Calculated properties

1. LiAgPb2I6 [R3], at 2 GPa: PET-OMat-S (machine-learned potential) cell volume per atom 35.6 Å³/atom
2. silicon disulfide (SiS<sub>2</sub>) [No. 154], under 1.5 GPa pressure: r2SCAN cell volume per atom 20.9 Å³/atom [experimental value: SiS2 (I-42d) at ambient pressure: volume 21.34 Å³/atom (diffraction)]
3. ordered Mg<sub>0.4</sub>Cd<sub>0.6</sub>Se [No. 119], +1% biaxial strain in (001), no Poisson relaxation: r2SCAN+rVV10 strain energy per atom 1.878 meV/atom, mean in-plane normal stress in the tension-positive convention 1.073 GPa
4. CuAu [No. 164], fixed PtAu cell: HSE06 density of states N(E) averaged over approximately E<sub>F</sub> ± 0.2 eV 0.252 states/eV per atom, Fermi velocity averaged over the Fermi surface 13.32 10⁵ m/s
5. MgLa<sub>2</sub>HfO<sub>6</sub> [No. 146]: HSE06 (remark: doubtful: it includes the strain energy of another functional's geometry) E<sub>form</sub> -3.43 eV/atom
6. tin dioxide (SnO<sub>2</sub>) [No. 61], +1.5% isotropic strain within the (001) plane: PBEsol (remark: without LO-TO splitting) highest optical phonon frequency at Γ 682 cm-1 [experimental value: unstrained SnO2 (rutile, P42/mnm): highest zone-centre phonon 777 cm⁻¹ (single crystal, B2g mode)]
7. rock-salt cadmium oxide, -1.2% isotropic strain within the (001) plane: HISS lowest optical-branch frequency at the BZ center (negative for an imaginary mode) 215.9 cm-1
8. PdNiF<sub>6</sub> [No. 148], sheared by +0.75% between the [0001] and [11-20] axes: PBEsol lowest optical-branch frequency at the BZ center (negative for an imaginary mode) 151.4 cm-1
9. Rh5Ni [P4/mmm]: r2SCAN density of states N(E) averaged over approximately E<sub>F</sub> ± 0.2 eV 1.339 states/eV per atom
10. LaCoC<sub>2</sub> [No. 38]: r2SCAN E<sub>form</sub> -0.37 eV/atom
11. ordered NiGa<sub>0.5</sub>Al<sub>0.5</sub> [No. 123]: PET-OMat-S (machine-learned potential) cell volume per atom 12.2 Å³/atom
12. ordered BeS<sub>0.2</sub>Se<sub>0.8</sub> [No. 160]: r2SCAN E<sub>form</sub> -0.99 eV/atom
13. GaBNAs [No. 187], -0.5% isotropic strain within the (0001) plane: B3PW91 theoretical bandgap energy 0.87 eV
14. ordered Zn<sub>0.5</sub>Cd<sub>0.5</sub>At<sub>2</sub> [No. 82], 1:1 superlattice: PBEsol cell volume per atom 41.1 Å³/atom
15. PtAu<sub>5</sub> [No. 65], -3.6% biaxial strain in (100), no Poisson relaxation: PBEsol lowest optical-branch frequency at the BZ center (negative for an imaginary mode) 91.69 cm-1
16. Mn5Fe [P-62m]: PBEsol C<sub>33</sub> 597.8 GPa, C<sub>44</sub> 151.4 GPa, VRH Poisson's ratio 0.293, longitudinal wave speed c<sub>L</sub> in a polycrystal 7.595 km s⁻¹, transverse elastic wave velocity in the polycrystal 4.112 km s⁻¹, θ<sub>D</sub> from elastic constants 629.4 K
17. Zn2HfO4 [Cmmm]: OFR2 CBM effective mass 0.31 m_e
18. HfTa<sub>2</sub>WO<sub>10</sub> [No. 75], fixed HfV<sub>2</sub>WO<sub>10</sub> cell: HSE06 theoretical bandgap energy 3.15 eV
19. CoPtF6 [R-3]: r2SCAN largest local magnetic moment (spin contribution) 2.689 μ_B
20. Rb2ZnSe2 [Ibam]: PBEsol (remark: doubtful) hole conductivity effective mass (directional harmonic mean) 1.512 m_e
21. AuGaS<sub>2</sub> [No. 122]: GW (G0W0 from HSE06) theoretical minimum direct energy gap 1.130 eV
22. Cd<sub>3</sub>STe<sub>2</sub> [No. 44]: PET-OMAD-S+D3(BJ) (machine-learned potential) lowest optical-branch frequency at the BZ center (negative for an imaginary mode) 29.20 cm-1
23. D019 WCo<sub>3</sub>, -1% isotropic strain within the (0001) plane: PBEsol (remark: without LO-TO splitting) highest optical phonon frequency at Γ 319 cm-1
24. LaNiSn [No. 129]: MS2 density of states N(E) averaged over approximately E<sub>F</sub> ± 0.2 eV 0.601 states/eV per atom